Bi₂GeTe₄ (R-3m, no. 166), +2% (0001) biaxial strain, out-of-plane dimension fixed; rev-vdW-DF2; electron effective mass m*: 0.13 mₑ
CoNiPt₂Si₄ (Pm, no. 6), fixed CoPt₂NiGe₄ cell; DFT (r2SCAN); density of states N(E) averaged over approximately EF ± 0.2 eV: 0.342 states/eV per atom
Sb₂Te₃ (antimony telluride) (R-3m, no. 166), under 1.5 GPa; r²SCAN+rVV10; V/N: 31.6 A^3/atom [experiment: Sb2Te3 (R-3m) at ambient pressure: volume = 31.24 Å³/atom (diffraction)]
rock-salt SrS (Fm-3m); DFT-PBE; V/N: 27.8 A^3/atom [experiment: volume = 27.27 Å³/atom (diffraction)]
P-gold(I) bromide; hybrid DFT (HSE06); calculated Eg^dir: 2.218 eV
AgTaW₃ (Cm, no. 8), uniaxial [001] strain of -1%; DFT (r2SCAN) (remark: doubtful: the average over energy may be far from the value at the Fermi level itself, and can even change the other way); density of states N(E) averaged over approximately EF ± 0.2 eV: 0.619 states/eV per atom
ClO₄PSn₂ (Ama2, no. 40); DFT-PBE; harmonic average of the effective mass of holes over crystal directions: 0.674 mₑ
CGeSi₂ (P-4m2, no. 115), uniaxial [100] strain of -2%; DFT-PBEsol; density of states N(E) averaged over approximately EF ± 0.2 eV: 0.176 states/eV per atom
ZnSiO₃ (zinc metasilicate) (Ibam, no. 72), (001)-plane biaxial strain: -1.5%; DFT-PBE; a: 9.328 Å; lattice constant b: 10.85 Å; length of lattice vector c: 5.599 Å; crystallographic density Dx: 3.317 g/cm^3; average nearest-neighbor distance: 1.697 Å; shortest O–neighbor distance in the first coordination shell: 1.629 Å [experiment: unstrained ZnSiO3 (amorphous): density = 3.86 g/cm³ (glass)]
LiGaTe₂ (lithium gallium telluride) (P4/mmm, no. 123); DFT-PBEsol; ΔEf: -0.30 eV/atom
Co₃Pd (R-3m, no. 166); DFT-PBEsol; crystallographic density Dx: 10.11 g/cm^3; average nearest-neighbor distance: 2.460 Å; a: 2.560 Å; length of lattice vector c: 24.58 Å; ⟨dNN⟩ (Co site, 12-fold coordination): 2.527 Å
Si₄TaZr (Amm2, no. 38); DFT-PBEsol; density of states N(E) averaged over approximately EF ± 0.2 eV: 0.447 states/eV per atom
Br₃Cl₃Cs₂Pb₂ (P-4m2, no. 115); DFT-PBEsol; V/N: 38.1 A^3/atom
cinnabar (HgS) (P3221), -2% biaxial strain in the (0001) plane; PET-OMat-S+D3(BJ) (machine-learned potential); E_strain: 2.438 meV/atom; mean in-plane stress σ∥ (positive = tensile): -0.871 GPa
L12 MnNi₃, (111)-plane biaxial strain: +1%; DFT-PBE; total magnetic moment per atom: 1.17 μB per atom [experiment: unstrained MnNi3 (Cu3Au type (L1_2), Pm-3m): saturation moment per atom = 1.02 μB]
Nb₂Ni₂O₉Sr (Aea2, no. 41); DFT (r2SCAN); largest single-site spin moment (m_max): 1.930 μ_B
CsGeIBr2 (P4/mmm); PET-OMAD-S (machine-learned potential); V/N: 35.0 A^3/atom
CNZr₂ (R-3m, no. 166); DFT-PBE; V/N: 12.6 A^3/atom
NiZnSn8 (C222); DFT-PBE; d_max from Zn to its first coordination shell: 2.929 Å
Ni₈Pd₃Pt (C2/m, no. 12); MACE-MPA-0 (machine-learned potential); compression modulus: 195 GPa
NTeZr₂ (P4/mmm, no. 123); DFT-PBE; crystallographic density Dx: 6.882 g/cm^3; average nearest-neighbor distance: 2.693 Å; a: 3.810 Å; length of lattice vector c: 5.386 Å; ⟨dNN⟩ (Te site, 6-fold coordination): 2.694 Å
BiCr₂Sb (P-6m2, no. 187); PET-OMat-S (machine-learned potential); elastic stiffness c44: 65.56 GPa; polycrystalline Poisson's ratio ν (Hill average): 0.272; aggregate compressional wave velocity VP: 3.764 km/s; speed of sound (shear waves, polycrystal): 2.106 km/s; Debye temperature derived from elastic moduli: 250.0 K
CaCu5-type lanthanum pentanickel; DFT-PBEsol; total magnetic moment per atom: 0.21 μB per atom
Bi2OTe2 (P4/nmm); r²SCAN+D3(BJ); calculated Eg^dir: 0.919 eV
AuLiP₂Y (Pmmm, no. 47); LAK (remark: doubtful: it includes the strain energy of another functional's geometry); ΔEf: -0.70 eV/atom
MnB₂ (manganese diboride) (P6/mmm, no. 191), (0001)-plane biaxial strain: -0.8%; PET-OMat-S (machine-learned potential); V/N: 7.5 A^3/atom [experiment: unstrained MnB2 (P6/mmm): volume = 7.92 Å³/atom (diffraction)]
Ba4HgCdSn2 (R-3m); DFT-PBE; ΔEf: -0.60 eV/atom
TaNb3 (Fm-3m); DFT-PBE; compression modulus: 177 GPa
NiPtTe₂ (P-3m1, no. 164); PET-OMat-S (machine-learned potential); ΔEf: -0.22 eV/atom
Ba₂O₆TaTi (P4/mmm, no. 123), uniaxial [001] strain of +1.6%; revPBE; V/N: 14.0 A^3/atom
Ti₃Al (trititanium aluminide) (P6₃/mmc, no. 194); DFT-PBEsol; ΔEf: -0.29 eV/atom [experiment: formation enthalpy = -100 kJ/mol]
CHf₂Si (R-3m, no. 166), (0001)-plane biaxial strain: +1%; DFT-PBE (remark: doubtful: the k-mesh, or the interpolation on it, may be too coarse); density of states N(E) averaged over approximately EF ± 0.2 eV: 0.374 states/eV per atom; average electron speed at the Fermi level: 5.704 10⁵ m/s